Computed values

When ScGe3 [P6_3/mmc, #194] is calculated with DFT (LDA), the calculated E_gap is 0.00 eV.
We ran DFT-HSE06 on the (11-20) surface of ScZrN2 [R-3m] (6.4 Å film) and found that its calculated E_gap is 0.00 eV.
When the (001) surface of AgFeO2 [C2/c] (5.0 Å film) is calculated with DFT-HSE06 (remark: doubtful), the calculated E_gap is 1.76 eV. Experimentally, bulk AgFeO2 (3-layer polytype, R-3m) has an optical gap of 1.82 eV (powder, diffuse reflectance).
We ran PBEsol+D3 on a two-dimensional (2D) nanosheet of LaH2Cl [R-3m, #166] (2-layer slab) and found that its calculated E_gap is 2.05 eV.
When the (110) face of HfPdAgAl [F-43m, #216] (13.6 Å thick) is calculated with DFT-r2SCAN, the calculated E_gap is 0.00 eV.
When the (11-20) face of NbAuAl [P-6m2, #187] (8.7 Å thick) is calculated with HSE12s, the calculated E_gap is 0.00 eV.
We ran HSE06+D3 on a two-dimensional (2D) nanosheet of MgCdI4 [P2/m, #10] (1-layer) and found that its calculated E_gap is 3.31 eV.
We ran HISS on the (11-20) face of SrPdSb [P6_3/mmc, #194] (6.7 Å thick) and found that its calculated E_gap is 0.00 eV.
When InAlP2 [I-42d, #122] is calculated with N12, the calculated E_gap is 1.89 eV. In the lab, Al0.5In0.5P (alloy, F-43m) shows a smallest direct gap of 2.61 eV (film, 6e+17 carriers per cm³, p-type cladding layer in laser structure, photoreflectance).
We ran HISS on Nb6AgHg3 [Amm2, #38] and found that its calculated E_gap is 0.00 eV.
When PtNi2Cu3 [P3m1, #156] is calculated with DFT-PBEsol, the calculated E_gap is 0.00 eV.
We ran vdW-DF-cx on the (010) face of Cu2SiS2Se [Imm2, #44] (5.5 Å thick) and found that its calculated E_gap is 0.76 eV.
We ran HISS on a (110) thin film of Mg4AgIn5 (~9 Å thick, outermost In replaced by Sn) and found that its calculated E_gap is 0.00 eV.
We ran DFT-HSE06 on a (100) thin film of SrPd2Sb2 (thickness: approx. 14 Å) and found that its calculated E_gap is 0.00 eV.
When the (110) face of Y2IrIn [P4/mmm, #123] (4.9 Å thick) is calculated with DFT-PBEsol, the calculated E_gap is 0.00 eV.
When the (110) surface of Ca5PdAu4 [P4/mmm] (5.0 Å film) is calculated with DFT-HSE06, the calculated E_gap is 0.00 eV.
When the (11-20) face of LaYBi2 [R-3m, #166] (4.5 Å thick) is calculated with DFT-HSE06, the calculated E_gap is 1.05 eV.
When La3Co2Ge4 [C2/m] is calculated with DFT-HSE06, the calculated E_gap is 0.00 eV.
We ran DFT-HSE06 on the (10-11) face of AgCu2Sn4 [R-3m, #166] (11.2 Å thick) and found that its calculated E_gap is 0.00 eV.
We ran DFT-HSE06 on the (10-10) face of LaRh2 [P6_3/mmc, #194] (13.9 Å thick) and found that its calculated E_gap is 0.00 eV. As measured, bulk LaRh2 (Fd-3m) has a band gap of 0 eV (a metal, no gap).
When a two-dimensional (2D) nanosheet of zirconium trisulfide (ZrS3) is calculated with rev-vdW-DF2, the calculated E_gap is 1.18 eV.
We ran DFT-PBEsol on the (110) face of RuCo2Al [Fm-3m, #225] (4.1 Å thick) and found that its calculated E_gap is 0.00 eV.
We ran DFT-HSE06 on chalcopyrite magnesium silicon arsenide and found that its calculated E_gap is 1.84 eV. Measurements on it find a band gap of 1.83 eV.
We ran optB88-vdW on a sheet of MgSc2Br6 [C2/m] (2 layers) and found that its calculated E_gap is 0.00 eV.